Computed values

Experiment gives unstrained InP (F-43m) a volume of 25.27 Å³/atom (diffraction). wurtzite InP (P6_3mc) (-1.6% biaxial strain in the (11-20) plane) was studied in DFT (PBEsol), where its volume equals 24.8 Å³/atom.
Y2CS (R3m) was studied in DFT (PBEsol) (remark: doubtful: the gap is so narrow that the bands may be inverted), where its mean electron effective mass equals 0.16 m_e.
SrYGa (P4/nmm) was studied in DFT (PBEsol), where its lattice constant a equals 4.977 Å, its lattice constant c equals 7.493 Å, its density equals 4.406 g/cm³ and its mean distance to the nearest neighbour equals 3.015 Å.
Within r²SCAN+rVV10, Pt2TiSc (P4/mmm) is found to have a volume of 16.6 Å³/atom.
Within DFT (r2SCAN), Ga5PdSc (P4/mmm) is found to have a phonon-limited resistivity at 300 K of 16.5 μΩ cm.
Within hybrid DFT (HSE06), BaAsH (P2_1/m) (remark: without LO-TO splitting) is found to have a highest zone-center phonon frequency of 1997 cm-1.
Al2GaP3 (Immm) (on the lattice of GaAl2As3) was studied in DFT (r2SCAN) (remark: without LO-TO splitting), where its highest zone-center phonon frequency equals 227 cm-1.
Within MS-B86bl, θ-TaN (+0.75% biaxial strain in the (10-10) plane) is found to have a density of states within about 0.2 eV of the Fermi level of 0.031 states/eV per atom, an energy relative to the unstrained cell of 3.139 meV/atom and a mean in-plane stress, positive in tension of 5.768 GPa.